Task: estimate the PET-OMAD-S (machine-learned potential) result for rhombohedral MoRu11 (R32, #155).
Answer: lowest optical phonon at the zone centre (negative if imaginary) 135.1 cm⁻¹

Task: estimate the PET-OMat-S (machine-learned potential) result for hexagonal ordered Hf0.5Zr0.5Ni3 (P-6m2, #187).
Answer: lowest optical phonon at the zone centre (negative if imaginary) 106.7 cm⁻¹

Task: estimate the SevenNet-0 (machine-learned potential) result for Sb2POF (P4/nmm).
Answer: lowest optical phonon at the zone centre (negative if imaginary) -87.85 cm⁻¹

Task: estimate the MACE-MPA-0 (machine-learned potential) result for trigonal ordered Cd0.5Zn0.5O (P3m1, #156) (ε_biax = +0.5% in the (0001) plane).
Answer: lowest optical phonon at the zone centre (negative if imaginary) 68.64 cm⁻¹

Task: estimate the r2SCAN result for LiPdGa2 (Fm-3m).
Answer: lowest optical phonon at the zone centre (negative if imaginary) 143.3 cm⁻¹

Q: What does PET-MAD-S 1.6 (machine-learned potential) give for trigonal ordered Si1.5Ge0.5C (P3m1, #156)?
A: The lowest optical phonon at the zone centre (negative if imaginary) is 38.20 cm⁻¹.

Q: What does rev-vdW-DF2 give for lonsdaleite germanium?
A: The lowest optical phonon at the zone centre (negative if imaginary) is 45.92 cm⁻¹.

Q: What does MACE-MPA-0 (machine-learned potential) give for hexagonal zinc telluride (P6_422, #181) ((0001)-plane biaxial strain: +2.25%, cell clamped out of plane)?
A: The lowest optical phonon at the zone centre (negative if imaginary) is 41.10 cm⁻¹.

Task: estimate the r2SCAN result for cubic perovskite cesium zinc trifluoride.
Answer: lowest optical phonon at the zone centre (negative if imaginary) 121.8 cm⁻¹, mean electronic relative permittivity 2.641, long-wavelength refractive index (mean over directions) 1.625 and birefringence (extraordinary less ordinary index) 0.000

Q: What does PBEsol give for wurtzite gallium phosphide (P6_3mc, #186) (ε_biax = +4.5% in the (11-20) plane)?
A: The lowest optical phonon at the zone centre (negative if imaginary) is 80.36 cm⁻¹.

Q: What does SevenNet-l3i5 (machine-learned potential) give for BaSrIrO4 (I4mm)?
A: The lowest optical phonon at the zone centre (negative if imaginary) is 58.60 cm⁻¹.

Q: What does PBEsol give for orthorhombic ordered Ga0.5Al0.5N (Pmc2_1, #26) ([010] axis strained uniaxially by -1%)?
A: The lowest optical phonon at the zone centre (negative if imaginary) is 141.3 cm⁻¹, the mean electronic relative permittivity is 5.153 and the long-wavelength refractive index (mean over directions) is 2.270.
Measurements on Ga0.5Al0.5N (alloy, P63mc) find an electronic permittivity of 4.4 (film, in the basal plane, infrared ellipsometry).

Q: What does MACE-MPA-0 (machine-learned potential) give for cubic Sr2MgReSe6 (Fm-3m, #225)?
A: The lowest optical phonon at the zone centre (negative if imaginary) is -71.22 cm⁻¹.

Task: estimate the PBEsol result for rhombohedral Al2NP (R3m, #160).
Answer: lowest optical phonon at the zone centre (negative if imaginary) 147.8 cm⁻¹

Task: estimate the PET-OMat-S (machine-learned potential) result for monoclinic Co3Ni2Si10 (C2/m, #12).
Answer: lowest optical phonon at the zone centre (negative if imaginary) 112.7 cm⁻¹

Q: What does MACE-MPA-0 (machine-learned potential) give for In3B2PSb4 (R3m)?
A: The lowest optical phonon at the zone centre (negative if imaginary) is 17.90 cm⁻¹.